First-principles data

AuCu2Al3 in P4/mmm | r2SCAN | lattice constant a: 3.218 Å | lattice constant c: 8.236 Å | density: 7.886 g/cm³ | mean distance to the nearest neighbour: 2.636 Å
stannite Cu2CdSiTe4 in I-42m | HSE06 | lattice constant a: 6.162 Å | lattice constant c: 11.92 Å | density: 5.710 g/cm³ | mean distance to the nearest neighbour: 2.592 Å | shortest distance from Cd to its first shell of neighbours: 2.849 Å | longest distance from Cd to its first shell of neighbours: 2.849 Å; vs experiment: a = 6.073 Å (tetragonal), density = 5.8811 g/cm³ (tetragonal, calculated from X-ray cell)
Ru$_{3}$OsTe$_{4}$Se$_{4}$ in C2/m, [100] axis strained uniaxially by -0.75% | r2SCAN | lattice constant a: 10.24 Å | lattice constant b: 7.882 Å | lattice constant c: 7.860 Å | density: 8.714 g/cm³ | mean distance to the nearest neighbour: 2.538 Å | shortest distance from Os to its first shell of neighbours: 2.502 Å
α-Zn$_{2}$V$_{2}$O$_{7}$, pressure: 4.5 GPa | r2SCAN | lattice constant a: 6.363 Å | lattice constant b: 8.392 Å | lattice constant c: 10.46 Å | density: 4.453 g/cm³ | mean distance to the nearest neighbour: 1.762 Å | shortest distance from V to its first shell of neighbours: 1.697 Å; vs experiment: Zn2V2O7 (C2/c): a = 7.434, b = 8.325, c = 10.095 Å (powder X-ray diffraction, on the paper's own axes)
La$_{5}$V$_{2}$O$_{12}$ in C2/m, ISPIN = 1 | r2SCAN | lattice constant a: 12.77 Å | lattice constant b: 5.935 Å | lattice constant c: 7.785 Å | density: 5.832 g/cm³ | mean distance to the nearest neighbour: 2.137 Å
LaAg$_{2}$Si$_{2}$ in I4/mmm | r2SCAN | lattice constant a: 4.310 Å | lattice constant c: 10.63 Å | density: 6.906 g/cm³ | mean distance to the nearest neighbour: 2.637 Å; vs experiment: a = 4.295, c = 10.64 Å (diffraction)
Sc4SSe5 in C2/m, +1.6% uniaxial strain along [100] | r2SCAN | lattice constant a: 16.90 Å | lattice constant b: 3.812 Å | lattice constant c: 7.710 Å | density: 4.189 g/cm³ | mean distance to the nearest neighbour: 2.640 Å | shortest distance from Sc to its first shell of neighbours: 2.581 Å
WCo$_{5}$ in Cmmm | PBEsol | lattice constant a: 3.528 Å | lattice constant b: 10.51 Å | lattice constant c: 3.530 Å | density: 12.15 g/cm³ | mean distance to the nearest neighbour: 2.448 Å | shortest distance from Co to its first shell of neighbours: 2.418 Å
C6H10Te6 in C2, at 6 GPa | r2SCAN+D3(BJ) | lattice constant a: 16.08 Å | lattice constant b: 5.062 Å | lattice constant c: 7.412 Å | density: 4.957 g/cm³ | mean distance to the nearest neighbour: 1.411 Å
Co$_{4}$PdPt$_{3}$ in Cm | PBEsol | lattice constant a: 5.302 Å | lattice constant b: 8.025 Å | lattice constant c: 5.020 Å | density: 14.95 g/cm³ | mean distance to the nearest neighbour: 2.466 Å | β of the conventional cell: 105.3 °
pyrite-type GeN$_{2}$ in Pa$\bar{3}$, [111] axis strained uniaxially by -3% | HSE06 | lattice constant a: 4.624 Å | density: 6.765 g/cm³ | mean distance to the nearest neighbour: 1.617 Å | shortest distance from Ge to its first shell of neighbours: 1.976 Å | longest distance from Ge to its first shell of neighbours: 1.998 Å | mean transverse strain: 0.446 %; vs experiment: unstrained GeN2 (Pa-3): a = 4.67 Å
stannite Ag$_{2}$ZnSiSe$_{4}$, (001) biaxial strain, ε = -0.5% | HSE06 | lattice constant a: 5.562 Å | lattice constant c: 12.57 Å | density: 5.339 g/cm³ | mean distance to the nearest neighbour: 2.406 Å | shortest distance from Ag to its first shell of neighbours: 2.654 Å | longest distance from Ag to its first shell of neighbours: 2.654 Å
C$_{10}$H$_{4}$N$_{2}$S$_{2}$ in P$\bar{1}$, (010) biaxial strain, ε = +0.5% | HSE06+D3 | lattice constant a: 3.899 Å | lattice constant b: 7.467 Å | lattice constant c: 8.184 Å | density: 1.534 g/cm³ | mean distance to the nearest neighbour: 1.235 Å | shortest distance from N to its first shell of neighbours: 1.158 Å
stannite ZnCu$_2$GeS$_4$ in #121 | HSE06 | lattice constant a: 5.302 Å | lattice constant c: 10.73 Å | density: 4.333 g/cm³ | mean distance to the nearest neighbour: 2.272 Å; vs experiment: a = 5.34 Å, density = 4.354 g/cm³ (stannite, 300 K, X-ray)
Ni$_{3}$Sn$_{4}$ in C2/m | r2SCAN | lattice constant a: 12.19 Å | lattice constant b: 4.060 Å | lattice constant c: 5.206 Å | density: 8.691 g/cm³ | mean distance to the nearest neighbour: 2.586 Å | β of the conventional cell: 105.1 °; vs experiment: a = 12.214, b = 4.06, c = 5.219 Å (diffraction, on the paper's own axes), density = 8.65 g/cm³ (298 K)
Cu$_{2}$CdSiSSe$_{3}$ in Cm | r2SCAN | lattice constant a: 8.000 Å | lattice constant b: 8.027 Å | lattice constant c: 6.658 Å | density: 5.172 g/cm³ | mean distance to the nearest neighbour: 2.293 Å | β of the conventional cell: 126.3 °